How well do first-principles methods describe fcc Kr?

Electron mass
- calculated, MGGAC: 0.495 m_e
- calculated, rSCAN: 0.468 m_e
- calculated, rVV10: 0.426 m_e
- calculated, r2SCAN+rVV10: 0.448 m_e
- calculated, sX-LDA: 0.465 m_e
- calculated, LDA: 0.395 m_e
- calculated, PBEsol+D3+SOC: 0.468 m_e
- calculated, HSE06+D3: 0.523 m_e
- calculated, HSE12: 0.465 m_e
- calculated, mTASK: 0.492 m_e
- calculated, r2SCAN+D3(BJ): 0.469 m_e
- experiment: 0.5 m_e (solid, from Wannier series of methyl iodide impurity, impurity absorption spectra)

Electronic dielectric constant
- calculated, r2SCAN+rVV10 shifted to the HSE06 gap: 2.08
- experiment: 1.8 (solid)
- experiment: 1.88 (solid, low-frequency optical dielectric constant of bulk solid)

C11
- calculated, r2SCAN+rVV10: 6.5 GPa
- experiment: 5.14 GPa (10 K, inelastic neutron scattering)
- experiment: 2.89 GPa (fcc, single crystal, 114 K, zero sound, neutron scattering)
- experiment: 2.85 GPa (solid, single crystal, 115 K)
- experiment: 5.1 GPa (fcc, adiabatic, low temperature)

Lattice constant a
- calculated, r2SCAN+D3(BJ): 5.701 Å
- experiment: 5.721 Å (fcc, 80 K)
- experiment: 5.69 Å (fcc)

C12
- calculated, r2SCAN+rVV10: 3.4 GPa
- experiment: 1.725 GPa (fcc, single crystal, 114 K, first sound, Brillouin scattering)
- experiment: 2.9 GPa (fcc, adiabatic, low temperature)
- experiment: 2.84 GPa (10 K, inelastic neutron scattering)
- experiment: 1.85 GPa (fcc, single crystal, 114 K, zero sound, neutron scattering)

Cohesive energy
- calculated, r2SCAN+rVV10: 0.14 eV/atom
- experiment: 2.55 kcal/mol, or 0.111 eV per atom (fcc, heat of sublimation)
- experiment: 0.12 eV per atom (solid)

Debye temperature
- calculated, r2SCAN+rVV10: 86 K
- experiment: 72 K (fcc)
- experiment: 71.9 K (compiled low-temperature limit)
- experiment: 73 K (fcc, determined at low temperature)

Density
- calculated, r2SCAN+D3(BJ): 3.004 g/cm³
- calculated, r2SCAN+rVV10: 3.21 g/cm³
- experiment: 2823 kg/m³, or 2.823 g/cm³ (solid, solid at the melting point)
- experiment: 3.093 g/cm³ (fcc, 0 K)
- experiment: 3.07 g/cm³ (solid, solidified gas)

Band gap
- calculated, mTASK: 12.87 eV
- calculated, HSE06+D3: 8.65 eV
- calculated, sX-LDA: 8.14 eV
- calculated, r2SCAN+rVV10: 7.95 eV
- calculated, PBEsol+D3+SOC: 6.91 eV
- calculated, HSE: 8.69 eV
- calculated, MGGAC: 9.27 eV
- calculated, rVV10: 6.75 eV
- calculated, rSCAN: 8.01 eV
- calculated, LDA: 6.76 eV
- calculated, r2SCAN+D3(BJ): 8.05 eV
- calculated, HSE12: 9.13 eV
- experiment: 11.7 eV (solid, 20 K, optical absorption)
- experiment: 11.6 eV (solid, single crystal)
- experiment: 11.59 eV

C44
- calculated, r2SCAN+rVV10: 3.8 GPa
- experiment: 1.44 GPa (fcc, single crystal, 114 K, zero sound, neutron scattering)
- experiment: 1.35 GPa (solid, single crystal, 115 K)
- experiment: 2.7 GPa (fcc, adiabatic, low temperature)
- experiment: 2.68 GPa (fcc, 10 K)